Formula	Space group	Case	Method	Remark	Highest zone-center phonon frequency [cm-1]	experimental value
AgCuS	P6<sub>3</sub>/mmc	-	PET-OMat-S (machine-learned potential)	without LO-TO splitting	235	-
C<sub>6</sub>H<sub>4</sub>ClNO<sub>2</sub>	P1	-	r2SCAN+D3(BJ)	without LO-TO splitting	3221	-
NbTaMo<sub>4</sub>	P3m1	-	PET-MAD-S 1.6 (machine-learned potential)	without LO-TO splitting	207	-
NaAuF6	R-3	-	r2SCAN meta-GGA	without LO-TO splitting	625	-
RbNaLi2Te2	P4mm	-	PET-OMat-S (machine-learned potential)	without LO-TO splitting	332	-
Te<sub>2</sub>O<sub>3</sub>F<sub>2</sub>	P-1	+1% (001) biaxial strain	HSE06+D3(BJ)	without LO-TO splitting	766	-
AgCuCdPbSe<sub>4</sub>	I-4	-	DFT (PBEsol)	without LO-TO splitting	199	-
Pd3Cu2Ge	Cmmm	-	r2SCAN meta-GGA	without LO-TO splitting	217	-
Ba<sub>2</sub>HgO<sub>2</sub>Br<sub>2</sub>	C2/m	+2.4% strain along the [001] axis, no transverse cell relaxation	r2SCAN meta-GGA	without LO-TO splitting	579	-
Ag<sub>2</sub>Ga<sub>2</sub>STe<sub>3</sub>	C2	P = 4.5 GPa	DFT (PBEsol)	without LO-TO splitting	350	-
YCuP2	I-4m2	-	DFT (PBEsol)	without LO-TO splitting	438	-
RuTe2	Pa-3	at 1 GPa	DFT (PBEsol)	without LO-TO splitting	240	RuTe2 (Pa-3) at ambient pressure: highest zone-centre phonon 247 cm⁻¹ (single crystal, 80 K, far-infrared reflectance peak)
Sn<sub>4</sub>TiS<sub>4</sub>Se<sub>6</sub>	P3m1	-	r2SCAN+D3(BJ)	without LO-TO splitting	338	-
WPtAg	P4/nmm	+2.4% biaxial strain in the (001) plane	EAM (force field)	without LO-TO splitting	175	-
Pb<sub>3</sub>GeS<sub>4</sub>	R-3m	-	DFT (PBEsol)	without LO-TO splitting	240	-
Pd<sub>2</sub>Cd<sub>3</sub>	P-3m1	-	optB88-vdW	without LO-TO splitting	175	-
V<sub>5</sub>Si	Cmmm	P = 3 GPa	r2SCAN meta-GGA	without LO-TO splitting	407	-
TaMo<sub>8</sub>	I4/mmm	+2.25% [001]/[100] shear strain	EAM (force field)	without LO-TO splitting	253	-
SiC	P3m1	-1.5% (11-20) biaxial strain	PET-OMAD-S (machine-learned potential)	without LO-TO splitting	941	unstrained SiC (3-layer polytype, F-43m): highest zone-centre phonon 795 cm⁻¹ (Raman)
Ga<sub>2</sub>InAsSb<sub>2</sub>	Imm2	+4.5% strain along the [001] axis, no transverse cell relaxation	N12	without LO-TO splitting	215	-
Lu<sub>3</sub>AlC<sub>2</sub>F<sub>4</sub>	Cm	-	PET-MAD-S 1.6 (machine-learned potential)	without LO-TO splitting	664	-
Hf<sub>2</sub>NbV<sub>5</sub>S<sub>12</sub>	P1	+3.6% biaxial strain in (001), no Poisson relaxation	r2SCAN meta-GGA	without LO-TO splitting	409	-
TlCdRhCl<sub>6</sub>	P312	+0.5% (10-10) biaxial strain	PET-OMAD-S (machine-learned potential)	without LO-TO splitting	313	-
Mg<sub>6</sub>In<sub>2</sub>N	Fm-3m	-	WC	without LO-TO splitting	436	-
NbCr3	Immm	-	HSE12s	without LO-TO splitting	327	-
RhNi<sub>2</sub>Al<sub>3</sub>	P-3m1	-	SevenNet-l3i5 (machine-learned potential)	without LO-TO splitting	316	-
Au<sub>2</sub>CuAl	P4/mmm	-	DFT (PBEsol)	without LO-TO splitting	225	-
NiCuSb<sub>2</sub>	P-3m1	-1% (11-20) biaxial strain	CHGNet 0.3.0 (machine-learned potential)	without LO-TO splitting	170	-
ZrIn<sub>3</sub>	I4/mmm	+2.4% (001) biaxial strain	PET-MAD-S 1.6 (machine-learned potential)	without LO-TO splitting	166	-
MgPb<sub>2</sub>I<sub>6</sub>	C2/m	uniaxial strain ∥ [010]: +3%	r2SCAN+D3(BJ)	without LO-TO splitting	219	-
CN	Pnnm	-	HISS	without LO-TO splitting	1464	CN (Pbca): highest zone-centre phonon 2340 cm⁻¹ (20 K, Raman spectroscopy)
Fe<sub>5</sub>Ni	P4/mmm	-	r2SCAN meta-GGA	not the ground state; without LO-TO splitting	291	-